Simulation summary

InPS4 (I-4) by GGA-PBEsol => min. optical phonon freq. at Γ (imag. as negative) 85.04 1/cm
AgScS2 (R3m) by GGA-PBEsol => hole effective mass mh* harmonically averaged over directions 0.423 m₀
ZrHfSi3 (Cc), (001) in-plane biaxial strain of -3.6% by r2SCAN meta-GGA => V/N 16.1 A^3/atom
cesium magnesium fluoride (Pm-3m) by GGA-PBE => min. optical phonon freq. at Γ (imag. as negative) 143.7 1/cm, average high-frequency dielectric constant 2.410, directionally averaged long-wavelength refractive index 1.552, optical anisotropy Δn (ne − no) 0.000
hafnium oxide (P42/nmc), at a pressure of 4 GPa by GGA-PBEsol (remark: without LO-TO splitting) => ω_max(Γ) 684 1/cm; vs measured: HfO2 (P21/c) at ambient pressure: highest zone-centre phonon = 773 cm⁻¹ (Raman scattering)
wurtzite SiGe (P63mc) by DFT-LDA => min. optical phonon freq. at Γ (imag. as negative) 69.08 1/cm
MgGeN2 (R3m) by r2SCAN meta-GGA (remark: doubtful: it includes the strain energy of another functional's geometry) => formation energy from the elements -0.48 eV/atom
Co6ZrSi2Ge4 (P-6m2) by GGA-PBE (remark: doubtful: it includes the strain energy of another functional's geometry) => formation energy from the elements -0.34 eV/atom
strontium plumbate (Imma) by SevenNet-0 (machine-learned potential) => incompressibility 102 GPa
Nb2CN (P4/nmm), +4.5% uniaxial strain along [001] by GGA-PBE => average lateral strain -0.652 %
NbTiSi4 (C2/m), on the lattice of ZrTiSi4 by DFT-LDA => mean nearest-neighbour (NN) spacing 2.511 Å, mean Nb-site bond distance (CN = 10) 2.715 Å
tetragonal perovskite barium titanate, (001) in-plane biaxial strain of -1.2% by GGA-PBE (remark: doubtful) => static k value 301.9; vs measured: unstrained BaTiO3 (P4mm): static permittivity = 1700 (ceramic, 298 K)